Formula; Space group; Case; Theory; Remark; Result; measured
AgCuAl2; Cm; -; RPBE; -; calculated VBM–CBM gap 0.00 eV; -
NbTaO5; P2_1/m; -2.4% [010] uniaxial strain; PET-OMat-S (machine-learned potential); -; atomic volume 14.3 Å3/atom; -
ordered Rb0.5Li0.5Ti2O4; F-43m; -; PBE; -; atomic volume 12.5 Å3/atom; -
ordered Sn0.5Ge0.25Si0.25; Pm; -; PET-OMat-S (machine-learned potential); -; atomic volume 28.9 Å3/atom; -
Sn2HfZrO6; P4/mmm; -; PBEsol; doubtful; CBM effective mass 0.24 m_0; -
WMoS3Se; -; sheet, -1.6% uniaxial strain in its plane, at right angles to a shortest lattice vector; Stillinger-Weber (force field); -; "energy difference ΔE with respect to the unstrained lattice 2.553 meV per atom; uniaxial stress (tension positive) -1.772 N/m"; -
CeSrH6; R-3m; -; PBEsol; doubtful; "density of states within about 0.2 eV of the Fermi energy 0.339 states/eV per atom; spin polarisation near the Fermi level 58.07 %"; -
ordered In0.75Ga0.25P0.75Sb0.25; Pmm2; -; PET-OMat-S (machine-learned potential); -; Debye temperature derived from elastic moduli 264.6 K; -
Mg6ZnSe7; R-3m; -; PW91; -; atomic volume 20.9 Å3/atom; -
ZrO2; P42/nmc; +1.6% uniaxial strain along [100]; GW (G0W0 from LDA); -; calculated minimum vertical band gap 5.787 eV; ZrO2 (tetragonal, P42/nmc): smallest direct gap 5.87 eV (film, nanostructure, 5 nm layers in Al2O3 nanolaminate, Al2O3 absorption subtracted, optical transmission and reflection)
fluorite-type nickel disilicide; -; shear strain of +1.5% between the [001] and [110] directions; PBE; -; wavenumber of the lowest-lying optical phonon at the Brillouin zone centre (negative if imaginary) 291.1 1/cm; -
ZnCdMgO3; P3m1; under biaxial strain of +1% in the (0001) plane; HSE06; -; calculated VBM–CBM gap 1.32 eV; -
WTa5Cr2N8; C2/m; no spin; PBE; -; calculated VBM–CBM gap 0.00 eV; -
In8CuAg3; C222; under biaxial strain of -1.5% in the (001) plane; r2SCAN; -; average in-plane stress (tensile positive) -2.412 GPa; -
AlSc2N3; Immm; under biaxial strain of +0.5% in the (001) plane; r2SCAN; -; "first-shell Sc bond distance (max.) 2.249 Å; strain along the (001) plane normal -0.206 %"; -
Cu2NiAl; F-43m; -; PBE; -; "elastic constant C44 110.3 GPa; ν (Hill average) 0.388"; -
hexagonal-diamond germanium; -; under biaxial strain of +1.5% in the (0001) plane; r2SCAN; "doubtful; without LO-TO splitting"; highest optical phonon frequency at Γ 295 1/cm; unstrained Ge (4-layer polytype, P63/mmc): highest zone-centre phonon 299 cm⁻¹ (powder, Raman)
RhCoPt2; C2/m; +2% uniaxial strain along [001]; PBEsol; -; "lattice parameter along the a axis 8.848 Å; b-axis length 2.678 Å; unit-cell parameter c 4.754 Å; density ρ 16.54 g/cc; nearest-neighbor distance averaged over all atoms 2.656 Å; smallest first-neighbour distance of platinum 2.650 Å"; -
InFe6O8; Fm-3m; -; r2SCAN; -; net magnetic moment μ 1.53 μB per atom; -
ordered CsBaCl2.5Br0.5; Cmmm; -; PET-OMAD-S (machine-learned potential); -; wavenumber of the lowest-lying optical phonon at the Brillouin zone centre (negative if imaginary) -45.34 1/cm; -
SnGeSb4S8; -; sheet; PBEsol; doubtful; E_vac − E_VBM 6.23 eV; -
YSc2GaN4; I4/mmm; on the lattice of YSc2InN4; SevenNet-l3i5 (machine-learned potential); -; "G_Hill 89.81 GPa; isotropic Young's modulus in the Voigt–Reuss–Hill (VRH) scheme 223.4 GPa; elastic constant C11 241.8 GPa; elastic constant C12 82.02 GPa; elastic constant C13 107.8 GPa; elastic constant C33 231.3 GPa"; -
ordered PtGe0.25Si0.75; Cmc2_1; under biaxial strain of -0.5% in the (001) plane; PET-OMAD-S (machine-learned potential); -; atomic volume 15.1 Å3/atom; -
YHF2; P4/mmm; -; PBEsol; -; bulk modulus B 60 GPa; -